DFT results

Mn1 Mo4 W3 (Im3̄m, #229) / r²SCAN / calculated energy band gap 0.00 eV
Co7 Ge2 (Im3̄m, #229), double counting: fixed, bands: r2scan, kelvin: 600 / r2SCAN+DMFT at 600 K with a fixed double counting, paramagnetic / paramagnetic DMFT band gap 0.0 eV / largest dynamically screened local magnetic moment along a single axis in the paramagnetic phase (DMFT) 0.97 Bohr magnetons / highest DMFT-calculated instantaneous local moment along the quantization axis 1.61 Bohr magnetons
Be5CN2 (R-3m), (0001) surface / r²SCAN / surface energy γ 0.96 J m-2
C2 Fe2 Nb1(111̄) slab (P3̄m1, #164) / r²SCAN / surface energy γ 1.78 J m-2
Al2 Be1 N4 Si1 (I4̄, #82) / r²SCAN / mean atomic volume 9.4 A^3/atom
As4 Co3 Cu1 Ta1 (P4/nmm, #129) / r2SCAN+rVV10 / mean atomic volume 14.4 A^3/atom
FeRhAl2 (I4/mmm), (301) surface / r²SCAN / WF 4.47 eV
ilmenite NaSbO₃ / diffusion Monte Carlo on cohesion (with LDA's fixed nodes, against r2SCAN) / DMC correction to the cohesive energy 0.08 eV atom⁻¹
CoMn2S3 (Cm) / r2SCAN+rVV10 / formation enthalpy -0.87 eV atom⁻¹
Mg6 O8 Si1 (Fm3̄m, #225) / diffusion Monte Carlo on cohesion (with LDA's fixed nodes) / DMC atomization energy per atom 5.40 eV atom⁻¹
Ge1 Ru1 Ti4 (Pm, #6) / r²SCAN / mean atomic volume 16.2 A^3/atom
Ca1 O1 / AFQMC on cohesion (with the RPA's size correction) / cohesive energy from auxiliary-field quantum Monte Carlo 5.52 eV atom⁻¹ / correlation fraction of the cohesive energy (E_coh^corr/E_coh) 33 % [experiment: cohesive energy 1062 kJ/mol (standard enthalpy of atomization)]
Nb2 O4 Ti1 (P1̄, #2) / r2SCAN+U / formation enthalpy -2.68 eV atom⁻¹
Fe1 Te1 (I4̄m2, #119) / r2SCAN+rVV10 (remark: the magnetic order is undecided) / maximum local magnetic moment 3.24 Bohr magnetons / magnetization 0.00 T [experiment: Fe1 Te1 (P4/nmm): ordered moment 2.3 μB (for Fe, approximate)]
O4 Sn3 (P2₁/c, #14) / r2SCAN+U+rVV10 / calculated energy band gap 2.08 eV [experiment: O4 Sn3 (P21/c): band gap 2.61 eV (nanostructure, diffuse reflectance)]
Co4 Mo3 Si5 (Pmm2, #25) / r²SCAN / net magnetic moment μ 0.00 μB per atom
Au4 O10 Pb2 (P2/c, #13) / r2SCAN+rVV10 / mean atomic volume 15.4 A^3/atom
Zn2SnSiN4 (I-4) / r2SCAN+rVV10 / net magnetic moment μ 0.00 μB per atom
hexagonal LuFeO₃ (P6₃cm, #185) / r2SCAN+U / calculated smallest valence-to-conduction band separation at the same k-point 1.95 eV [experiment: LuFeO3 (P63cm): optical gap 2.0 eV (give or take 0.1, taking the gap as direct, at an unstated temperature, by optical absorption, on a film)]
Ge1 Ni1 O4 Tl2 (P1̄, #2) / r2SCAN+U / calculated energy band gap 2.12 eV
HfSi6 (Cmcm) / r²SCAN / mean atomic volume 18.9 A^3/atom
La2 Rh1 Se6 Zn1 (P2₁/c, #14) / r2SCAN+rVV10 / formation enthalpy -1.44 eV atom⁻¹
Li2 Mo3 N6 V1 (Cm, #8), double counting: following, bands: r2scan, kelvin: 600 / r2SCAN+DMFT at 600 K, paramagnetic / paramagnetic DMFT band gap 0.0 eV / largest dynamically screened local magnetic moment along a single axis in the paramagnetic phase (DMFT) 0.90 Bohr magnetons / highest DMFT-calculated instantaneous local moment along the quantization axis 1.71 Bohr magnetons
C1 Cr1 Ni1 (Pnma, #62) / r²SCAN / formation enthalpy 0.08 eV atom⁻¹